Simulation summary

Task: estimate the HSE06 hybrid DFT result for Zr2SnCaSe6 (space group P4/mmm) (remark: doubtful: the step to a band edge, which was taken from another method's bands, may not hold here).
Answer: calculated smallest valence-to-conduction band gap at the same k-point 0.822 eV

Q: What does SevenNet-0 (machine-learned potential) give for PtNi3Al4 (space group Pm) (+3% uniaxial strain along [010])?
A: The mean atomic volume is 13.0 Å^3/atom.

Measurements on WC (P-6m2) find a density of 15.8 g/cm³ (ceramic, sintered) and a = 2.906, c = 2.836 Å (298 K, grains in Co-bonded hard alloy, nitrided, X-ray diffraction).
Q: What does DFT-LDA give for hexagonal tungsten carbide (space group P-6m2)?
A: The density is 15.94 g cm⁻³, the ⟨d_NN⟩ is 2.185 Å, the length of lattice vector a is 2.891 Å, the unit-cell edge length c is 2.819 Å and the mean distance d_avg of the 6 nearest atoms from the C site is 2.185 Å.

When unstrained NbP (I41md) is measured, the highest zone-centre phonon is 391 cm⁻¹ (single crystal, Raman at room temperature).
Task: estimate the PET-OMAD-S (machine-learned potential) result for niobium phosphide (space group P-6m2) (using the MoP cell parameters) (remark: without LO-TO splitting).
Answer: top zone-centre optical mode 455 cm⁻¹

Q: What does r2SCAN meta-GGA give for ordered Ge1.5Si1.5N4 (space group P31c) (+1% equibiaxial strain in (0001))?
A: The strain component in the direction normal to (0001) is -0.548 %.

Q: What does DFT (PBEsol) give for ordered Hf0.75Zr0.25O2 (space group I-42m)?
A: The average electron effective mass is 0.84 m_0.

Q: What does PET-OMAD-S+D3(BJ) (machine-learned potential) give for ordered AlP0.5As0.5 (space group P-4m2)?
A: The C44 is 50.71 GPa, the Hill-averaged Poisson ratio is 0.293, the empirical Vickers hardness estimate is 5.764 GPa, the polycrystalline longitudinal elastic wave velocity v_l is 6.436 km/s, the S-wave velocity of the polycrystalline material is 3.481 km/s and the θ_D^el is 418.8 K.

Q: What does r2SCAN+rVV10 give for PtSn3Se8 (space group P-3m1) (+1.6% biaxial strain in (0001), no Poisson relaxation)?
A: The ⟨d_NN⟩ is 2.683 Å, the distance from tin to the closest atom in its first coordination shell is 2.727 Å and the distance from Sn to its farthest first-shell neighbor is 2.729 Å.